HSE predicts that ScInGa₂O₆ [R3] has a calculated energy band gap of 4.51 eV.

DFT-LDA gives a sheet of VTeSe (same cell size and shape as NbTeSe) a calculated energy band gap of 0.00 eV.

HSE06@PBE gives ordered Cd₀.₅Zn₀.₅F₂ [Cmmm] (pressurized to 3 GPa) a calculated energy band gap of 5.34 eV.

HSE predicts that GaScBN₃ [Amm2] has a calculated energy band gap of 1.82 eV.

Experimentally, unstrained W0.5Mo0.5S2 (alloy, P63/mmc) has a band gap of 1.4 eV (photoluminescence at ambient conditions). GW (G0W0@LDA) gives ordered W₀.₅Mo₀.₅S₂ [P-6m2] (-1.2% biaxial strain parallel to (0001)) a calculated energy band gap of 1.29 eV.

vdW-DF-cx predicts that cesium titanium trichloride [P6₃/mmc] (-0.5% biaxial strain parallel to (0001)) has a calculated energy band gap of 0.00 eV.

WC gives potassium hexabromoplatinate [Fm-3m] (pressurized to 2 GPa) a calculated energy band gap of 0.61 eV.

HSE gives Ti₂CO₆ [C222] a calculated energy band gap of 4.72 eV.

r²SCAN gives GaSc3O6 [R3] (+2% biaxial strain in the (0001) plane) a calculated energy band gap of 4.61 eV.

As measured, HfO2 (phase not stated) has a band gap of 5.55 eV. HSE06@PBE predicts that hafnia [C2/m] has a calculated energy band gap of 6.80 eV.

HSE06@PBE predicts that a sheet of hafnium disulphide has a calculated energy band gap of 2.11 eV.

AM05 gives AgIn [P-3m1] (under biaxial strain of +3% in the (0001) plane, other dimensions fixed) a calculated energy band gap of 0.00 eV.